DFT results

PBEsol gives cubic perovskite NbSrO₃ a V/N of 13.3 A^3/atom. Experimentally, NbSrO3 (Pnma) has a volume of 13.07 Å³/atom (diffraction).
PBE gives Ni₄PdPr₃Si (#74) a formation enthalpy of -0.49 eV/atom.
PBE predicts that Si₂C₃ (#160) (12 GPa) has a density of states within about 0.2 eV of the Fermi energy of 0.055 states/eV per atom.
HSE06@PBE predicts that HfO₂ (#137) (-2.4% strain applied along the [001] axis) has a calculated energy band gap of 6.28 eV. Experiment gives unstrained HfO2 (monoclinic, P21/c) a band gap of 5.7 eV.